First-principles data

MoPt3 [P63/mmc] by optB86b-vdW (remark: doubtful: it includes the strain energy of another functional's geometry) -> formation energy per atom -0.25 eV atom⁻¹
Cu2Au2Ag [C2/c] by PET-OMat-S (machine-learned potential) -> formation energy per atom -0.02 eV atom⁻¹
tetragonal Ti5HfN6 [P4/mmm] by HSE -> formation energy per atom -1.80 eV atom⁻¹
orthorhombic Be4Ra2AsP3 [Amm2] by r2SCAN+rVV10 -> formation energy per atom -0.79 eV atom⁻¹
monoclinic Al3InSbAs3 [Pm] by AM05 (remark: doubtful: it includes the strain energy of another functional's geometry) -> formation energy per atom -0.26 eV atom⁻¹
defect chalcopyrite Al2HgSe4 by r²SCAN (remark: doubtful: it includes the strain energy of another functional's geometry) -> formation energy per atom -0.83 eV atom⁻¹
orthorhombic NbTaAsP [Pmm2] by SCAN (remark: doubtful: it includes the strain energy of another functional's geometry) -> formation energy per atom -0.82 eV atom⁻¹
tetragonal AgTi2 [I4/mmm] by HSE -> formation energy per atom -0.05 eV atom⁻¹ [experiment: formation enthalpy = -6.901 kJ/mol (powder, direct synthesis calorimetry)]
HfCuAg3Zn [R3m] by GGA-PBEsol -> formation energy per atom 0.10 eV atom⁻¹
rhombohedral HfBi2MgO6 [R3] by r2SCAN-L -> formation energy per atom -2.36 eV atom⁻¹
tetragonal Al2SiSe [I-42d] by GGA-PBEsol -> formation energy per atom -0.26 eV atom⁻¹
tetragonal ZnWO4 (zinc tungstate) [I4_1/a] by N12 -> formation energy per atom -1.79 eV atom⁻¹ [experiment: ZnWO4 (sanmartinite, P2/c): formation enthalpy = -294.6 kcal/mol (298 K)]
trigonal TiHf2GeC4 [P3m1] by GGA-PBEsol -> formation energy per atom -0.02 eV atom⁻¹
CaPd2Sn [R-3m] by HSE -> formation energy per atom -0.86 eV atom⁻¹
orthorhombic Bi3AlGa3N [Pmm2] by HSE -> formation energy per atom -0.02 eV atom⁻¹
orthorhombic IrZr [Cmcm] by r2SCAN+SOC -> formation energy per atom -0.87 eV atom⁻¹
CdGa2Te2Se2 [C2] by PET-OMat-S (machine-learned potential) -> formation energy per atom -0.49 eV atom⁻¹
Ni6SnSb [P-6m2] by WC (remark: doubtful: it includes the strain energy of another functional's geometry) -> formation energy per atom -0.20 eV atom⁻¹
Ga3AlBP5 [Imm2] by r²SCAN -> formation energy per atom -0.41 eV atom⁻¹
orthorhombic Al2GaNAs2 [Imm2] by PET-OMAD-S (machine-learned potential) -> formation energy per atom -0.46 eV atom⁻¹
tetragonal SnAgMg6 [P4/mmm] by HSE -> formation energy per atom -0.10 eV atom⁻¹
rhombohedral ordered PbSi1.5Ge2.5 [R3m] by HSE (remark: doubtful: it includes the strain energy of another functional's geometry) -> formation energy per atom 0.22 eV atom⁻¹
rhombohedral CdSiS3 [R-3] by vdW-DF-C09 -> formation energy per atom -0.73 eV atom⁻¹
tetragonal Al3CuNiRh [P4mm] by GGA-PBEsol -> formation energy per atom -0.66 eV atom⁻¹
Pb6S5Se [P-3m1] by MACE-MPA-0 (machine-learned potential) -> formation energy per atom -0.55 eV atom⁻¹
MoGeSi [I4mm] by PET-OMAD-S (machine-learned potential) -> formation energy per atom -0.40 eV atom⁻¹
MgHfPd2 [Fm-3m] by HSE -> formation energy per atom -0.82 eV atom⁻¹
orthorhombic GaInAl2PSb3 [Amm2] by HSE -> formation energy per atom -0.24 eV atom⁻¹
monoclinic NbTaGa2O8 [Cm] by BEEF-vdW -> formation energy per atom -2.42 eV atom⁻¹
tetragonal RbCsBr2F2 [I4mm] by DFT-LDA (remark: doubtful: it includes the strain energy of another functional's geometry) -> formation energy per atom -2.08 eV atom⁻¹
cubic InCuIrZr [F-43m] by GGA-PBEsol -> formation energy per atom -0.42 eV atom⁻¹
SrAl2Te4 [I422] by r²SCAN -> formation energy per atom -1.00 eV atom⁻¹